DFT results

* Zn2Ni6Ge, (10-10)-cut slab, about 12 Å thick (on the ordered crystal's own axes), with Pd for the outermost Ni: DFT-HSE06 calculated band gap 0.00 eV
* Ti2HfGeO8 (Immm): DFT-PBEsol calculated band gap 1.80 eV
* LaCsTe2 (11-20) surface (R3m), 7.0 Å film: HISS calculated band gap 2.17 eV
* MgI2 (R-3m), nanosheet, 3 layers: MS1 calculated band gap 4.23 eV
* BaLiP (11-20) surface (P63/mmc), 11.2 Å film: PBEsol+D3(BJ) calculated band gap 0.68 eV
* Bi3ScO6 (P21/c): HSE12s calculated band gap 3.45 eV
* HfCuTlS3 (110) surface (Cmcm), 7.1 Å film: DFT-HSE06 calculated band gap 2.39 eV
* ZrYSe3 (010) surface (P21/m), 3.8 Å film: HISS calculated band gap 0.97 eV
* Ni3Pd4TiGe4 (001) surface (P-42m), 6.4 Å film: HISS calculated band gap 0.00 eV
* HgZn2S3 (R3m): HSEsol calculated band gap 1.63 eV
* NbOBr2 (P-1), nanosheet, 2 layers: HSE06+D3(BJ) calculated band gap 1.81 eV
* GaAuCa2 (110) surface (Amm2), 9.1 Å film: DFT-PBEsol calculated band gap 0.00 eV
* Rh2CeB2C (100) surface (I4/mmm), 3.8 Å film: DFT-r2SCAN calculated band gap 0.00 eV [expt.: bulk Rh2CeB2C (I4/mmm): band gap = 0 eV (a metal, no gap)]
* In2Al2NAs3 (P-4m2): DFT-HSE06 calculated band gap 0.48 eV
* Ni6Nb2Ta5, (10-11)-cut slab, about 8 Å thick (on the ordered crystal's own axes), with V for the outermost Nb: HISS calculated band gap 0.00 eV
* TaFePt2 (I4/mmm): HISS calculated band gap 0.00 eV